Formula, Space group, Case, lab value, Functional, Volume [Å³ per atom]
rocksalt HfN, -, "(111) biaxial strain, ε = -1%", unstrained HfN (Fm-3m): volume 11.53 Å³/atom (diffraction), HSE06 hybrid DFT, 11.4
rhombohedral InGa3BBi5, "R3m, #160", -, -, HSE03, 31.1
Al3InN4, P-43m, -, -, r2SCAN meta-GGA, 11.6
MgBeSe2, Pmc21, -, -, GGA-PBEsol, 21.2
rhombohedral ZnCd3Se4, "R3m, #160", -, -, Stillinger-Weber (force field), 26.3
hexagonal Pt5Pr, "P6/mmm, #191", -, volume 18.10 Å³/atom (diffraction), r2SCAN-L, 18.8
Ti2GeO, R3m, -, -, r2SCAN meta-GGA, 12.7
cubic ZnS, -, "ε_[110] = +1%, uniaxial", unstrained ZnS (F-43m): volume 19.09 Å³/atom (diffraction), Stillinger-Weber (force field), 19.8
tetragonal Mo7Ti, "P4/mmm, #123", "(001) biaxial strain, ε = -3%", -, PET-OMat-S (machine-learned potential), 15.2
hexagonal Hf4AsC2S, "P-6m2, #187", -, -, BEEF-vdW, 15.4
tetragonal VO, "P4/nmm, #129", -, VO (Fm-3m): volume 8.57 Å³/atom (diffraction), r2SCAN-L, 9.0
monoclinic ZrHfLu4N6, "C2/m, #12", -, -, SevenNet-l3i5 (machine-learned potential), 12.8
TaP2, P-1, -, -, MACE-MPA-0 (machine-learned potential), 16.0
K2AcLaTe4, P2/m, -, -, r2SCAN+D3(BJ), 39.6
RbLiMgS2, I-4m2, -, -, MACE-MPA-0+D3(BJ) (machine-learned potential), 22.9
trigonal BaSi2, P-3m1, +0.75% biaxial strain in the (0001) plane, unstrained BaSi2 (P-3m1): volume 25.20 Å³/atom (diffraction), GGA-PBEsol, 24.6